Computed values

Within PBE+U, LiMnNbO4 (space group P4_322) is found to have a lattice constant a of 6.273 Å and a cell length c of 8.638 Å. As measured, it has a = 6.186, c = 8.531 Å (powder, X-ray diffraction).
TaMoSSe3 (space group P3m1) (+1% biaxial strain parallel to (0001), zero out-of-plane strain) was studied in LDA, where its density of states N(E) averaged over approximately E_F ± 0.2 eV equals 0.452 states/eV per atom.
A freestanding sheet of Ge5SnO6 was studied in HSE06@PBE, where its theoretical minimum direct band gap equals 3.890 eV.
Within LDA, zinc silicon nitride (space group P-6m2) is found to have a density of states N(E) averaged over approximately E_F ± 0.2 eV of 0.272 states/eV per atom and a Fermi velocity averaged over the Fermi surface of 5.080 10⁵ m/s.
Within MACE-MPA-0 (machine-learned potential), HgY (space group Pm-3m) (constrained to the MgY lattice) is found to have a bulk modulus B_0 of 46 GPa.
CuPt-ordered Ga2PAs was studied in PET-OMat-S (machine-learned potential), where its G_H equals 42.74 GPa, its Young's modulus E in the Hill approximation equals 105.4 GPa, its elastic modulus C11 equals 128.9 GPa, its elastic modulus C12 equals 37.86 GPa, its elastic modulus C13 equals 29.37 GPa and its elastic modulus C33 equals 140.9 GPa.
SnGeTe2 (space group R-3m) (+2% biaxial strain parallel to (11-20), zero out-of-plane strain) was studied in GGA-PBEsol, where its average nearest-neighbor distance ⟨d_NN⟩ equals 3.042 Å, its minimum first-shell distance around Ge equals 3.003 Å and its maximum first-shell Ge–neighbour separation r_max equals 3.034 Å.
potassium hexafluoroplatinate (space group P-3m1) was studied in GW (G0W0 from PBE), where its theoretical minimum direct band gap equals 6.537 eV.
Within r2SCAN+D3(BJ), rhombohedral lithium metaniobate (space group R3c) (uniaxial [1-100] strain of -3%) (remark: doubtful) is found to have a CBM effective mass of 1.27 m_e.
Within PET-OMAD-S (machine-learned potential), Na2TaNbO6 (space group Fm-3m) (at 2.5 GPa) is found to have an atomic volume of 12.1 Å³ per atom.
Zn8Se7Te (space group R3m) was studied in PET-OMat-S (machine-learned potential), where its bulk modulus B_0 equals 54 GPa.
Sn2PtS5Se (space group P3m1) was studied in r2SCAN+rVV10, where its theoretical minimum direct band gap equals 1.581 eV.